* InPdRuLi [F-43m, no. 216]: PET-OMat-S (machine-learned potential) (remark: without LO-TO splitting) highest optical phonon frequency at Γ 355 cm⁻¹
* Mg4SeO3 [Pm-3m, no. 221]: PET-OMAD-S (machine-learned potential) B0 109 GPa
* CrMgSr2O6 [I4/m, no. 87]: PET-OMAD-S (machine-learned potential) V/N 11 Å³/atom
* AlNi6Zr [P4/mmm, no. 123], pressure: 16 GPa: r²SCAN unit cell dimension a 3.578 Å, cell parameter along the c axis 6.909 Å, mass per unit volume 8.829 g/cm³, average nearest-neighbor distance 2.443 Å, shortest Al–neighbor distance in the first coordination shell 2.413 Å, longest Al–neighbour distance in the first coordination sphere 2.530 Å
* wolframite-type MoMgO4 [P2/c, no. 13], pressure: 6 GPa: LDA direction-averaged optical dielectric constant 4.906, orientationally averaged refractive index in the long-wavelength limit 2.215; vs measured: MoMgO4 (C2/m) at ambient pressure: refractive index 1.82 (powder, at 589 nm, least principal value, grain immersion in white light)
* Rb2VF4 [I4/mmm]: r²SCAN V/N 17 Å³/atom
* BaZrN2 [P4/nmm]: PET-OMAD-S (machine-learned potential) V/N 18 Å³/atom
* Ca2GeSiN4 [I-4, no. 82]: HSE calculated lowest direct bandgap 5.008 eV
* CrCo2 [C2/m], on the lattice of CrRh2: HSE electronic density of states near the Fermi level (within about 0.4 eV) 0.382 states/eV per atom, spin polarisation of the electronic states near the Fermi level -13.92 %, maximum site-projected spin moment 3.838 μ_B
* CuCo2Nb3 [P-3m1, no. 164], -1% uniaxial deformation along [11-20]: HSE electronic density of states near the Fermi level (within about 0.2 eV) 0.580 states/eV per atom, E(ε) − E(0) 1.086 meV atom⁻¹, uniaxial stress (+ tensile, − compressive) -2.399 GPa
* AgNi5 [P4/mmm, no. 123]: OFR2 net magnetization 0.5 Bohr magnetons per atom
* Sr2Sn2AsP [Pm]: HSE (remark: doubtful) SrSnAs–SrSnP mixing energy (Cmcm endmembers as reference) 12.06 meV atom⁻¹